DFT results

tetragonal NbCrSe<sub>2</sub>O<sub>10</sub> in P4 by PBEsol => density 4.523 g/cm³, mean distance to the nearest neighbour 1.713 Å, lattice constant a 6.607 Å, lattice constant c 3.892 Å, mean distance from the Se site to its 4 nearest neighbours 1.708 Å
trigonal AlIn<sub>2</sub>NSb<sub>2</sub> in P3m1 by PBEsol => density 5.559 g/cm³, mean distance to the nearest neighbour 2.376 Å, lattice constant a 4.133 Å, lattice constant c 10.38 Å, mean distance from the N site to its 4 nearest neighbours 2.289 Å
trigonal ZnCd<sub>2</sub>Se<sub>3</sub> in P3m1 by PBEsol => density 5.561 g/cm³, mean distance to the nearest neighbour 2.538 Å, lattice constant a 4.190 Å, lattice constant c 10.35 Å, mean distance from the Se site to its 4 nearest neighbours 2.576 Å
PtAuNi2Si4 in Pm by PBEsol => density 9.323 g/cm³, mean distance to the nearest neighbour 2.354 Å, lattice constant a 5.442 Å, lattice constant b 3.508 Å, lattice constant c 5.801 Å, β of the conventional cell 90.50 °
rhombohedral ordered Sn<sub>0.25</sub>Si<sub>0.75</sub>O<sub>2</sub> in R3m by PBEsol => density 2.343 g/cm³, mean distance to the nearest neighbour 1.634 Å, lattice constant a 5.440 Å
h-ScN in P6<sub>3</sub>/mmc by PBE => density 3.622 g/cm³, mean distance to the nearest neighbour 2.151 Å, lattice constant a 3.725 Å, lattice constant c 4.500 Å, mean distance from the Sc site to its 4 nearest neighbours 2.175 Å; vs experimental value: ScN (cubic, Fm-3m): density 4.21 g/cm³ (theoretical (fully dense) density)
Nb3Si5C4Ge4 in Pm by PBEsol => density 5.735 g/cm³, mean distance to the nearest neighbour 2.120 Å, lattice constant a 5.142 Å, lattice constant b 3.021 Å, lattice constant c 14.17 Å, β of the conventional cell 94.67 °
δ1-MoN by PBE => density 8.955 g/cm³, mean distance to the nearest neighbour 2.188 Å, lattice constant a 2.873 Å, lattice constant c 2.853 Å, mean distance from the Mo site to its 6 nearest neighbours 2.188 Å; vs experimental value: a = 2.87, c = 2.81 Å (Bh); MoN (hexagonal): density 9.18 g/cm³ (theoretical density)
orthorhombic BaCs<sub>2</sub>Si<sub>4</sub> in Ima2 by PBE => density 3.396 g/cm³, mean distance to the nearest neighbour 2.882 Å, lattice constant a 10.71 Å, lattice constant b 20.13 Å, lattice constant c 9.354 Å, mean distance from the Cs site to its first shell of neighbours 3.829 Å
trigonal HgMg<sub>2</sub>SeTe<sub>2</sub> in P3m1 by PBEsol => density 5.137 g/cm³, mean distance to the nearest neighbour 2.712 Å, lattice constant a 4.470 Å, lattice constant c 10.90 Å, mean distance from the Mg site to its 4 nearest neighbours 2.729 Å
tetragonal NbBaPO<sub>2</sub> in P4/mmm by r2SCAN => density 5.630 g/cm³, mean distance to the nearest neighbour 2.342 Å, lattice constant a 4.187 Å, lattice constant c 4.933 Å, mean distance from the Nb site to its 4 nearest neighbours 2.094 Å
tetragonal Al<sub>2</sub>YLaO<sub>6</sub> in I-42m by r2SCAN => density 5.979 g/cm³, mean distance to the nearest neighbour 1.998 Å, lattice constant a 5.272 Å, lattice constant c 7.549 Å, mean distance from the Y site to its 12 nearest neighbours 2.652 Å
cubic PbCsCl<sub>3</sub> by PBE => density 3.928 g/cm³, mean distance to the nearest neighbour 3.106 Å, lattice constant a 5.736 Å, mean distance from the Cl site to its 2 nearest neighbours 2.868 Å; vs experimental value: density 4.168 g/cm³ (cubic perovskite, 323 K, X-ray density), a = 5.605 Å (diffraction)
tetragonal Fe<sub>2</sub>CaS<sub>4</sub> in I4<sub>1</sub>/amd by PBE => density 3.590 g/cm³, mean distance to the nearest neighbour 2.379 Å, lattice constant a 6.804 Å, lattice constant c 11.19 Å, mean distance from the S site to its 4 nearest neighbours 2.414 Å
rock-salt GeSe in Fm-3m, +1.5% biaxial strain in the (001) plane by PBEsol => density 5.698 g/cm³, mean distance to the nearest neighbour 2.776 Å, shortest distance from Se to its first shell of neighbours 2.776 Å, longest distance from Se to its first shell of neighbours 2.821 Å, strain normal to the (001) plane -0.098 %; vs experimental value: unstrained GeSe (orthorhombic, Pnma): density 5.52 g/cm³
hexagonal SiSb in P-6m2 by PBEsol => density 5.854 g/cm³, mean distance to the nearest neighbour 3.078 Å, lattice constant a 3.141 Å, lattice constant c 4.974 Å, mean distance from the Si site to its 12 nearest neighbours 3.110 Å
rhombohedral ScIn<sub>3</sub>O<sub>6</sub> in R32 by PBE => density 6.219 g/cm³, mean distance to the nearest neighbour 2.127 Å, lattice constant a 5.522 Å, lattice constant c 29.45 Å
SrZrPt4 in F-43m, -0.75% biaxial strain in the (110) plane by PBEsol => density 14.71 g/cm³, mean distance to the nearest neighbour 2.803 Å, shortest distance from Pt to its first shell of neighbours 2.656 Å, longest distance from Pt to its first shell of neighbours 2.704 Å, strain normal to the (110) plane 0.830 %
rhombohedral InAu<sub>4</sub>Sb in R3 by PBEsol => density 14.39 g/cm³, mean distance to the nearest neighbour 2.817 Å, lattice constant a 5.541 Å, lattice constant c 13.34 Å, mean distance from the Sb site to its 16 nearest neighbours 3.276 Å
tetragonal LiBrF in I4/mmm by LDA => density 3.647 g/cm³, mean distance to the nearest neighbour 1.971 Å, lattice constant a 3.286 Å, lattice constant c 17.86 Å, mean distance from the Li site to its 5 nearest neighbours 2.220 Å
orthorhombic ordered Hf<sub>0.75</sub>Zr<sub>0.25</sub>S<sub>2</sub> in Amm2 by PBEsol => density 6.189 g/cm³, mean distance to the nearest neighbour 2.514 Å, lattice constant a 4.341 Å, lattice constant b 8.664 Å, lattice constant c 12.60 Å, mean distance from the S site to its first shell of neighbours 2.702 Å
hexagonal CuAu<sub>2</sub> in P6<sub>3</sub>/mmc by PBEsol => density 16.52 g/cm³, mean distance to the nearest neighbour 2.607 Å, lattice constant a 4.438 Å, lattice constant c 5.391 Å, mean distance from the Cu site to its 11 nearest neighbours 2.768 Å
NbSi4C5 in I-4m2 by PBE => density 3.910 g/cm³, mean distance to the nearest neighbour 1.924 Å, lattice constant a 3.138 Å, lattice constant c 22.89 Å, mean distance from the Nb site to its 4 nearest neighbours 2.086 Å
B3 AlP, +1% biaxial strain in the (001) plane by PBEsol => density 2.331 g/cm³, mean distance to the nearest neighbour 2.376 Å, shortest distance from P to its first shell of neighbours 2.376 Å, longest distance from P to its first shell of neighbours 2.376 Å, strain normal to the (001) plane -1.046 %; vs experimental value: unstrained AlP (cubic, F-43m): density 2.4 g/cm³ (300 K)
triclinic SnGeSb<sub>2</sub>Te<sub>5</sub> in P1, P1 order with 56% unlike pairs by PBEsol => density 6.395 g/cm³, mean distance to the nearest neighbour 2.904 Å, lattice constant a 7.401 Å, lattice constant b 7.409 Å, lattice constant c 11.36 Å; vs experimental value: SnGeSb2Te5 (trigonal, P-3m1): density 6.46 g/cm³ (X-ray density)
trigonal ZrPbN<sub>2</sub> in P3m1 by PBE+D3(BJ) => density 6.929 g/cm³, mean distance to the nearest neighbour 2.133 Å, lattice constant a 3.519 Å, lattice constant c 7.295 Å, mean distance from the Zr site to its 4 nearest neighbours 2.079 Å
rock-salt RbCl in Fm-3m, -3% biaxial strain in the (001) plane by PBEsol => density 3.020 g/cm³, mean distance to the nearest neighbour 3.174 Å, shortest distance from Rb to its first shell of neighbours 3.174 Å, longest distance from Rb to its first shell of neighbours 3.300 Å, strain normal to the (001) plane 0.851 %; vs experimental value: unstrained RbCl (cubic, Fm-3m): density 2800 kg/m³ (298 K)
monoclinic ordered Sn<sub>2.5</sub>Si<sub>1.5</sub>C in Cm by r2SCAN => density 5.598 g/cm³, mean distance to the nearest neighbour 2.226 Å, lattice constant a 23.85 Å, lattice constant b 3.259 Å, lattice constant c 5.494 Å, β of the conventional cell 102.8 °
rhombohedral Ga<sub>2</sub>Cu<sub>2</sub>Se<sub>3</sub>Te in R3m by PBE+D3(BJ) => density 5.828 g/cm³, mean distance to the nearest neighbour 2.424 Å, lattice constant a 3.872 Å, lattice constant c 41.53 Å, mean distance from the Cu site to its 4 nearest neighbours 2.405 Å
monoclinic PtTaSe<sub>2</sub>Te<sub>2</sub> in P2/m by PBE+D3(BJ) => density 9.241 g/cm³, mean distance to the nearest neighbour 2.617 Å, lattice constant a 5.881 Å, lattice constant b 3.714 Å, lattice constant c 6.493 Å, β of the conventional cell 90.28 °
tetragonal TiSrO<sub>3</sub> by PBE => density 4.984 g/cm³, mean distance to the nearest neighbour 2.115 Å, lattice constant a 5.564 Å, lattice constant c 7.900 Å, shortest distance from Ti to another atom 1.973 Å; vs experimental value: a = 5.51, c = 7.798 Å (tetragonal, below 105 K); TiSrO3 (Pm-3m): density 5110 kg/m³ (298 K)
rhombohedral ordered Sn<sub>0.4</sub>Si<sub>0.6</sub> in R-3m by PBEsol => density 4.226 g/cm³, mean distance to the nearest neighbour 2.500 Å, lattice constant a 4.130 Å, lattice constant c 51.36 Å, mean distance from the Sn site to its 4 nearest neighbours 2.623 Å